Calculations on a neutral Ga vacancy in Ga2Al3Sb5 [I-4m2] (30-atom cell) with r²SCAN+D3(BJ)-ATM yield a calculated largest gap near E<sub>F</sub> of 0.930 eV and a calculated gap between the highest occupied and lowest unoccupied levels of 0.000 eV.
With HSE06 hybrid DFT, we obtain for Sc substituting for Nb in palmierite-type Ba3Nb2O8 [R-3m] (1 in 4) a calculated largest gap near E<sub>F</sub> of 3.780 eV, a calculated gap between the highest occupied and lowest unoccupied levels of 1.056 eV, a net spin magnetization integrated over the cell of 2 Bohr magnetons and a maximum site-projected spin moment of 0.599 Bohr magnetons.
With GW (G₀W₀@r²SCAN), we obtain for tetragonal Cd<sub>2</sub>GaNaO<sub>4</sub> [I-42m] a calculated largest gap near E<sub>F</sub> of 1.818 eV and a calculated gap between the highest occupied and lowest unoccupied levels of 1.818 eV.
With GGA-PBEsol, we obtain for orthorhombic silver aluminate a calculated largest gap near E<sub>F</sub> of 0.758 eV and a calculated gap between the highest occupied and lowest unoccupied levels of 0.758 eV. Experiment gives it a band gap of 2.83 eV.
Calculations on an Au<sub>Na</sub><sup>0</sup> center in cubic Au<sub>3</sub>NaTe<sub>4</sub>Zr [P-43m] (36 atoms/cell) with TPSS yield a calculated largest gap near E<sub>F</sub> of 0.565 eV and a calculated gap between the highest occupied and lowest unoccupied levels of 0.565 eV.
Calculations on monoclinic FeH<sub>2</sub>O<sub>5</sub>P [C2/c] with HSE12 (remark: not the ground state) yield a calculated largest gap near E<sub>F</sub> of 3.964 eV, a calculated gap between the highest occupied and lowest unoccupied levels of 3.964 eV and a maximum site-projected spin moment of 4.226 Bohr magnetons.
With r²SCAN+D3(BJ), we obtain for orthorhombic CsB<sub>3</sub>H<sub>8</sub> (cesium octahydrotriborate) [Cmcm] a calculated largest gap near E<sub>F</sub> of 6.355 eV and a calculated gap between the highest occupied and lowest unoccupied levels of 6.355 eV.
Calculations on a Si<sub>Ge</sub> center in monoclinic GeN<sub>2</sub>OTi [Cc] (sublattice concentration 1/6) with HSE06 hybrid DFT yield a calculated largest gap near E<sub>F</sub> of 3.961 eV and a calculated gap between the highest occupied and lowest unoccupied levels of 3.961 eV.
With HSE06 hybrid DFT, we obtain for a Te<sub>Al</sub> center in zincblende aluminum phosphide [F-43m] (6.25% Te doping) (remark: doubtful) a calculated largest gap near E<sub>F</sub> of 0.750 eV, a net spin magnetization integrated over the cell of 0.250 Bohr magnetons and a maximum site-projected spin moment of 0.070 Bohr magnetons. When undoped AlP (F-43m) is measured, the band gap is 2.5 eV.
With HSE06 hybrid DFT, we obtain for a S<sub>O</sub> center (4-fold site) in orthorhombic CaTiO<sub>3</sub> (calcium titanate) [Imma] (sublattice concentration 1/24) a calculated largest gap near E<sub>F</sub> of 3.150 eV and a calculated gap between the highest occupied and lowest unoccupied levels of 3.150 eV. In experiments on undoped CaTiO3 (Pnma), the band gap is 3.4 eV (ceramic, approximate).
With HSE06 hybrid DFT, we obtain for a He<sub>i</sub><sup>0</sup> center in monoclinic BiLuO<sub>4</sub> [C2/c] (24 atoms/cell) a calculated largest gap near E<sub>F</sub> of 3.167 eV and a calculated gap between the highest occupied and lowest unoccupied levels of 2.299 eV.
With r2SCAN meta-GGA, we obtain for tetragonal AgLaOSe [P4/nmm] a calculated largest gap near E<sub>F</sub> of 1.675 eV and a calculated gap between the highest occupied and lowest unoccupied levels of 1.675 eV.